Computed values

When HfZrSe2Te2 [C2/m, monoclinic] (-2.4% biaxial strain in the (100) plane) is calculated with rVV10, the average volume per atom is 28.1 Å^3/atom. We ran DFT-PBEsol on Y2AgGe [Amm2, orthorhombic] and found that its average volume per atom is 23.3 Å^3/atom. When HfSi2 (Cmcm) is measured, the volume is 16.23 Å³/atom (diffraction). When HfSi2 (hafnium disilicide) [P6422, hexagonal] is calculated with SCAN+rVV10, the average volume per atom is 15.8 Å^3/atom. We ran r2SCAN-L on TiV2SiC4 [Pmm2, orthorhombic] and found that its average volume per atom is 11.6 Å^3/atom. Experimentally, TaO (Fm-3m) has a volume of 10.50 Å³/atom (diffraction). When rock-salt tantalum monoxide is calculated with DFT (LDA), the average volume per atom is 10.6 Å^3/atom. We ran DFT (r2SCAN) on In6As5N [P31m] and found that its average volume per atom is 25.8 Å^3/atom. When BeCd3Te4 [P-43m, cubic] is calculated with MACE-MPA-0+D3(BJ) (machine-learned potential), the average volume per atom is 31.4 Å^3/atom. When rock-salt magnesium selenide [Fm-3m, cubic] (-0.75% uniaxial strain along [111]) is calculated with DFT-PBEsol, the average volume per atom is 20.1 Å^3/atom.